formula  space group  case  theory  calculated Eg (direct) [eV]  experiment
CuAu-ordered GaAlN₂  -  -  HSE06@PBE  4.168  -
GeS  -  sheet, on the lattice of GeSe  HSE06@PBE  2.153  -
3C-silicon carbide  F4̄3m  -  DFT-HSE06  5.760  smallest direct gap = 6.0 eV (3C, 298 K)
zinc oxide (ZnO)  -  two-dimensional (2D) nanosheet  PBE+D4+U  3.515  -
Ba₂HfO₄  I4/mmm  -  GW (G₀W₀@PBEsol)  4.985  -
germania (GeO₂)  P6₂22  6 GPa  HSEsol  5.675  GeO2 (rutile, P42/mnm) at ambient pressure: band gap = 4.68 eV (10 K, optical absorption)
potassium trisulfide (K₂S₃)  Cmc2₁  under biaxial strain of +3% in the (001) plane  HSE06@PBE  2.400  -
Ga₂AlAs₃  P3m1  -  B3LYP  1.895  -
Pb2Nb2O7  Fd-3m  -1.6% biaxial strain in the (001) plane  HSE06@PBE  2.526  -
cuprite (copper(I) oxide)  -  under biaxial strain of +3% in the (111) plane  DFT-PBE  0.412  unstrained Cu2O (Pn-3m): band gap = 2.2 eV (direct)
defect chalcopyrite cadmium gallium telluride  -  under biaxial strain of -2% in the (100) plane  HSE06@PBE  1.839  -
příbramite (copper antimony diselenide)  -  under biaxial strain of +1.5% in the (001) plane  DFT-HSE06  1.229  -
HfO2  P42/nmc  -  AM05  4.759  HfO2 (phase not stated): smallest direct gap = 5.9 eV
In4GaAlP6  Pm  +1.5% uniaxial strain along [100]  DFT-PBE  0.723  -
SnCdSe₂  -  two-dimensional (2D) nanosheet, +3% uniaxial strain along the shortest lattice vector  HSE06@PBE  2.119  -
La₂ScAlO₆  P4/mmm  4 GPa  DFT-PBE  2.934  -
Mg₂Cd₂Se₃Te  P3m1  under biaxial strain of +1.2% in the (0001) plane  PBE0  2.523  -
YGa2N3  Cm  at 7.5 GPa  HSE06@PBE  2.735  -
Bi₃SbSeTe₅  Cm  -  HSE06@PBE  0.763  -
SnGeSiS₆  P2  -  DFT-PBEsol  1.078  -
Bi2Sb2S3Se3  R3m  -  HSE03  0.598  -
TiSiC₂  P6₃mc  under uniaxial strain of +1.5% in the [0001] direction  PBE0  2.718  -
fluorite calcium fluoride  -  -  RPBE  7.401  smallest direct gap = 12.1 eV (far-UV reflectance)
lithium antimonate (LiSbO₃)  R3̄  -  WC  3.318  -
Tl₃SbS₃  R3m  [0001]–[11̄00] shear strain: +6.75%  DFT-PBE  1.185  -
gamma-germanium nitride  -  under uniaxial strain of -1% in the [110] direction  DFT-HSE06  3.234  -
CaMg₂Bi₂  P3̄m1  +3% [0001] uniaxial strain, lateral dimensions fixed  DFT-PBEsol  0.546  -
LuF3  P-3m1  -3.6% uniaxial strain along [0001], other dimensions held  DFT-r2SCAN  7.202  -
Hf₃S₄Se₂  P3̄m1  -  DFT-r2SCAN  1.264  -
GeSiO₄  Cmmm  cell parameters taken from SnSiO₄  r²SCAN+D3(BJ)  2.037  -
aluminum niobate (AlNbO₄)  P4̄m2  -  B3LYP  3.814  -
ScInN2  P3m1  -  PBE0  3.242  -